Simulation summary

CuS2 (space group Pa-3), (001) surface, 8.6 Å film by DFT-LDA => workfunction 5.23 eV
intermetallic PtAgCuZn, (110) slab, about 9 Å thick (on the ordered crystal's own axes), with Pd for the outermost Ag by r2SCAN meta-GGA => workfunction 4.90 eV
intermetallic CoAu(110) surface (space group P4/mmm), 5.9 Å film by DFT (PBE) => workfunction 4.90 eV
IrPtGeSi(010) surface (space group Pmc21), 12.2 Å film by DFT (PBEsol) => workfunction 4.92 eV
alpha-LiAlO2(10-10) surface, 8.2 Å film by DFT (PBE) => workfunction 5.99 eV
lithium vanadium oxide (LiVO2) (space group R-3m), (11-20) facet, 4.1 Å film by DFT (PBEsol) => workfunction 3.10 eV
InBAsBi(11-20) surface (space group R3m), 6.2 Å film by DFT (PBE) => workfunction 4.56 eV
Ta2W2Mo3 (space group C2/m), (110) surface, 4.4 Å film by DFT (PBEsol) => workfunction 4.49 eV
intermetallic AlCu(11-20) surface (space group P-6m2), 4.1 Å film by DFT (PBEsol) => workfunction 4.44 eV
CsRb (space group P4/mmm), (100) surface, 10.4 Å film by DFT (PBE) => workfunction 2.09 eV
TaReS2Te2 (space group Imm2), (110) surface, 5.1 Å film by DFT (PBE) => workfunction 4.80 eV
intermetallic AuPdSn2, (11-20) slab, about 8 Å thick, with Pb for the outermost Sn by DFT (PBE) => workfunction 4.08 eV
calcium cobalt arsenide (CaCo2As2), (101) slab, about 11 Å thick (on the ordered crystal's own axes), with P for the outermost As by DFT (PBEsol) => workfunction 4.66 eV
hafnium cobalt iridium silicide (HfCoIrSi2) (space group Cmme), (110) facet, 7.1 Å film by DFT (PBEsol) => workfunction 4.78 eV
GeSb2S2Te2, Sn_Sb (site 1 of 2) in a sheet, 12.5% Sn by DFT (PBEsol) (remark: doubtful) => workfunction 4.90 eV
niobium selenide (NbSe2) (space group P63/mmc), free-standing 2D crystal, 5 layers by DFT (PBEsol) => workfunction 5.63 eV [observed: NbSe2 (P63/mmc): work function 5.9 eV]